{"formula": "CrB2", "sg": "R-3m", "xc": "DFT-r2SCAN", "bulk elastic modulus [GPa]": 237, "experiment": "CrB2 (P6/mmm): bulk modulus = 230 GPa (powder, high-pressure X-ray diffraction)"}